Calculations on the (111) surface plane of elemental silicon (Si) (12.6 Å thick hydrogen-passivated film) with HSEsol yield a calculated electronic band gap of 1.57 eV. Experiment gives bulk Si (adamantine, Fd-3m) a band gap of 1.12 eV (300 K). Calculations on KNaAl2Te4 (I422) with GW (G0W0@PBE) yield a calculated electronic band gap of 2.43 eV. With r2SCAN, we obtain for the (101) surface of Th2Al (I4/mcm) (11.2 Å film) a calculated electronic band gap of 0.00 eV. In the lab, bulk Th2Al (C16 (Al2Cu type), I4/mcm) shows a band gap of 0 eV (a metal, no gap). Calculations on a free-standing 2D crystal of monoclinic Ga5 In1 Se6 (Cm) (thickness of 2 layers) with HSE06@PBE yield a calculated electronic band gap of 2.18 eV. With HSE06@PBE, we obtain for the (110) surface plane of beta-carborundum (6.2 Å thick hydrogen-passivated film) a calculated electronic band gap of 3.44 eV. As measured, bulk SiC (3C, F-43m) has a band gap of 2.2 eV (bulk). With HSE06, we obtain for the (11-20) surface of Pb4CdSTe4 (R3m) (6.6 Å film) a calculated electronic band gap of 0.77 eV. Calculations on the (010) surface plane of monoclinic Bi1 Br1 Cd1 O2 (P21/m) (4.2 Å slab) with PBEsol yield a calculated electronic band gap of 3.03 eV. Measurements on Bi1 Br1 Cd1 O2 (alloy, I4/mmm) find a band gap of 2.76 eV (nanostructure, diffuse reflectance). Calculations on the (001) surface plane of tetragonal Ge1 O4 Si1 (P-421m) (11.1 Å slab) with HSE06@PBE yield a calculated electronic band gap of 2.78 eV. Calculations on the (11-20) surface plane of trigonal Al2 As3 B1 (P3m1) (3.8 Å slab) with PBE yield a calculated electronic band gap of 1.52 eV. Calculations on 3R-molybdenum(IV) telluride with PBE0@PBE yield a calculated electronic band gap of 1.75 eV. Experiment gives MoTe2 (phase not stated) a band gap of 1.0 eV (bulk). Calculations on a (100) film of InGaAlAs3 (about 8 Å thick ({100} on the underlying tetragonal axes), with Sb for the outermost As) with HSE06@PBE yield a calculated electronic band gap of 0.93 eV. With r2SCAN+D3(BJ)-ATM, we obtain for the (010) surface plane of monoclinic Cu3 In2 O6 Sc1 (C2/m) (9.8 Å slab) a calculated electronic band gap of 0.86 eV. With r2SCAN, we obtain for the (0001) surface plane of hexagonal Au2 Ga2 In1 (P63/mmc) (19.3 Å slab) a calculated electronic band gap of 0.00 eV. With PBEsol, we obtain for orthorhombic Al2 Ga1 In2 Sb5 (Imm2) (remark: doubtful: the gap is so narrow that the bands may be crossed or inverted) a calculated electronic band gap of 0.11 eV. With PBEsol, we obtain for FeSi-type RuGe (remark: doubtful: the gap is so narrow that the bands may be crossed or inverted) a calculated electronic band gap of 0.14 eV. Experimentally, it has a band gap of 0.15 eV (B20 cubic, ceramic, electrical resistivity). With LAK, we obtain for a slab model of the (110) surface of indium monophosphide (InP) (around 8 Å in thickness) a calculated electronic band gap of 1.84 eV. Calculations on the (10-10) surface plane of trigonal Ca2 F6 Sr1 (P-3m1) (6.8 Å slab) with HSE06@PBE yield a calculated electronic band gap of 8.05 eV. With r2SCAN, we obtain for trigonal Cd2 Mg1 O3 (P3m1) a calculated electronic band gap of 0.69 eV. With PBEsol, we obtain for the (100) surface plane of monoclinic hafnium titanate (HfTiO4) (C2) (4.8 Å slab) a calculated electronic band gap of 3.89 eV. Experimentally, HfTiO4 (orthorhombic, Pbcn) has an optical gap of 3.42 eV (film, annealed, indirect allowed transition, XPS Hf:Ti 0.38:0.62, optical absorption). Calculations on the (001) surface plane of orthorhombic barium diiodide (Pnma) (15.9 Å slab) with PBEsol yield a calculated electronic band gap of 3.70 eV. Calculations on the (010) surface of Sn2GeSiO8 (Cmm2) (9.6 Å film) with PBEsol yield a calculated electronic band gap of 0.75 eV. Calculations on the (010) surface plane of monoclinic Ge1 N4 Si2 (P21/m) (5.9 Å slab) with HSE06@PBE yield a calculated electronic band gap of 2.98 eV. Calculations on rhombohedral Ga1 La1 O6 Sc2 (R3) with PBE0 yield a calculated electronic band gap of 7.02 eV. With PBEsol, we obtain for orthorhombic Ga1 Sb1 Se1 Te2 (Imm2) a calculated electronic band gap of 0.00 eV.